Calculated properties

Task: estimate the DFT-r2SCAN result for Si5As6O25 (P1).
Answer: heat of formation -1.93 eV/atom

Task: estimate the r²SCAN+U result for Ti4Li7O12 (P2/m) (remark: the magnetic order is undecided).
Answer: max. atomic moment 0.10 μ_B, net magnetization 0.05 T, absolute spin polarisation at the Fermi level 73 % and energy of the lowest non-ferromagnetic order relative to the ferromagnetic state 1 meV per magnetic atom

Q: What does DFT-r2SCAN give for Ti8CN4 (P-4m2)?
A: The ρ_calc is 4.93 g/cm3, the energy relative to competing phases is 55 meV atom⁻¹, the energy of cohesion is 6.38 eV/atom and the total DOS at the Fermi energy is 0.56 per eV per atom.

Task: estimate the DFT-r2SCAN result for Ba3TiCo11As36 (P-3) (remark: the magnetic order is undecided).
Answer: max. atomic moment 0.73 μ_B, net magnetization 0.08 T, absolute spin polarisation at the Fermi level 51 % and energy of the lowest non-ferromagnetic order relative to the ferromagnetic state 0.0 meV per magnetic atom

Q: What does RPBE give for the (101) surface of Cu2RhSiSe4 (I-42m)?
A: The RPBE-calculated adsorption energy E_ads for CO is -1.34 eV.

Task: estimate the DFT-r2SCAN result for 2H-barium nickelate (P63/mmc).
Answer: shear modulus 29.4 GPa and tensile modulus 80.3 GPa

Q: What does DFT-r2SCAN give for the (110) surface of Ac3InN (Pm-3m)?
A: The surface energy γ is 0.82 J m-2.

Task: estimate the r²SCAN+rVV10 result for RuTeSe (P213).
Answer: bulk modulus 136 GPa

Experimentally, CdSe (wurtzite, P63mc) has an electronic permittivity of 5.8.
Q: What does DFT-r2SCAN give for zinc-blende cadmium selenide (F-43m)?
A: The r2SCAN electronic dielectric constant is 6.56.

Task: estimate the DFT-HSE06 result for Ga9K7S16 (P1).
Answer: calculated minimum direct band gap 3.57 eV and calculated E_g (with SOC) 3.43 eV

Q: What does r²SCAN+rVV10 give for IrEu3C4 (C2/m)?
A: The shear modulus is 29 GPa and the tensile modulus is 77 GPa.

In the lab, Ga2S3 (Cc) shows a formation enthalpy of -516 kJ/mol (298 K, thermochemical tables).
Q: What does DFT-r2SCAN give for monoclinic gallium sesquisulfide?
A: The heat of formation is -0.81 eV/atom.

Q: What does r²SCAN+rVV10 give for SnIn8Cd2Se3S13 (R3m)?
A: The bulk modulus is 65 GPa.

Q: What does r²SCAN+rVV10 give for ThCo (R-3m)?
A: The ρ_calc is 10.75 g/cm3, the energy relative to competing phases is 164 meV atom⁻¹, the energy of cohesion is 5.67 eV/atom and the total DOS at the Fermi energy is 0.63 per eV per atom.

Task: estimate the DFT-HSE06 result for BaLiTeI (P-3m1).
Answer: calculated band gap 3.37 eV

Task: estimate the r²SCAN+rVV10 result for the (001) facet of lithium selenogallate (P-4m2) (remark: may be polar).
Answer: surface energy γ 1.21 J m-2